DFT results

Calculations on C22H12N2O2S (P-1) (at 3 GPa) with LDA (remark: doubtful: the cell may not be fully relaxed) yield a me* of 3.68 m_e.

With MACE-MPA-0 (machine-learned potential), we obtain for tetragonal W2B (I4/mcm) a V/N of 12.3 Å^3/atom. Measurements on it find a volume of 12.26 Å³/atom (diffraction).

With r2SCAN, we obtain for TiNb2Si3Ge3 (C2) an E_form of -0.43 eV atom⁻¹.

With MACE-MPA-0 (machine-learned potential), we obtain for Zr3Ni4Zn2 (C2/m) a bulk modulus B of 117 GPa.

Calculations on NbFePd4 (Cmmm) with PBEsol yield a density of states within about 0.4 eV of the Fermi energy of 0.711 states/eV per atom and a largest local magnetic moment (spin contribution) of 2.415 Bohr magnetons.

Calculations on triclinic C10H8Br2F2Sb2Pt (P-1) with HSE06 yield a calculated direct band gap of 0.663 eV.

With r2SCAN, we obtain for tetragonal Na5CuN2 (I4/mmm) (P = 2 GPa) a ΔV/V0 of -5.726 %.

Calculations on orthorhombic Cs4Au2AsP (Amm2) with TM yield a me* of 0.36 m_e.